At the r²SCAN level, BeKP (Pnma, orthorhombic) shows a shear elastic modulus of 15.6 GPa, a modulus of elasticity of 39.9 GPa, a lateral contraction ratio ν of 0.28, a ρ_calc of 1.93 g cm⁻³, a bulk modulus B of 27.2 GPa and an AU of 5.7.
According to r²SCAN, KBrO3 (R3m) has a shear elastic modulus of 14.7 GPa, a modulus of elasticity of 36.2 GPa, a lateral contraction ratio ν of 0.23, a ρ_calc of 3.28 g cm⁻³, a bulk modulus B of 21.0 GPa and an AU of 0.89. Experimentally, it has a density of 3.27 g/cm³ (hexagonal, 298 K) and a bulk modulus of 18.8 GPa (powder, high-pressure X-ray diffraction).
According to r²SCAN, LaMnB4 (Pbam) has a shear elastic modulus of 137 GPa, a modulus of elasticity of 318 GPa, a lateral contraction ratio ν of 0.16, a ρ_calc of 5.96 g cm⁻³, a bulk modulus B of 154 GPa and an AU of 0.29.
According to r²SCAN, PdNiNbTa (P4mm, tetragonal) has a shear elastic modulus of 70.4 GPa, a modulus of elasticity of 190 GPa, a lateral contraction ratio ν of 0.35, a ρ_calc of 11.8 g cm⁻³, a bulk modulus B of 212 GPa and an AU of 1.2.